Compound, Space group, Case, measured, Functional, Remark, Result
CaAuAl6, "P4/mmm, #123", -, -, LAK, -, mean atomic volume 20 Å³/atom
Sr2CuInO3S, "P4/nmm, #129", (001)-plane biaxial strain: +1.6%, "unstrained Sr2CuInO3S (P4/nmm): band gap = 2.29 eV (powder, diffuse reflectance)", DSH, -, calculated band gap 2.9 eV
SrCaNi2Zn, "Imm2, #44", lattice fixed to that of SrCaPd2Zn, -, DFT-HSE06, -, softest optical mode frequency at q = 0 (negative if unstable) 83.97 cm⁻¹
Pb2SeTe, "P3m1, #156", pressurized to 0.5 GPa, -, HISS, -, mean atomic volume 39 Å³/atom
Mg2HfO4, "C2/m, #12", -, -, DFT-PBEsol, -, θ_D from elastic constants 480.6 K
Cu4Zn2Si2Se5S3, "P1, #1", -, -, CHGNet 0.3.0 (machine-learned potential), -, mean atomic volume 21 Å³/atom
Cu4Sn, "I4/m, #87", (001)-plane biaxial strain: -1.6%, -, mBEEF, -, mean atomic volume 13 Å³/atom
TiIn, P4/mmm, on the lattice of MnIn, -, TM, -, calculated band gap 0.0 eV
InTe, "Immm, #71", -, InTe (Fm-3m): volume = 29.22 Å³/atom (diffraction), DFT (LDA), -, mean atomic volume 28 Å³/atom
Rh3Zn2Sb, P-3m1, -, -, BEEF-vdW, -, heat of formation -0.4 eV atom⁻¹
Cd4SSe2Te, "P-4m2, #115", -, -, Stillinger-Weber (force field), -, bulk modulus K 51 GPa
NaIn2GaI4, P2/m, -, -, DFT-r2SCAN, without LO-TO splitting, ω_max(Γ) 124 cm⁻¹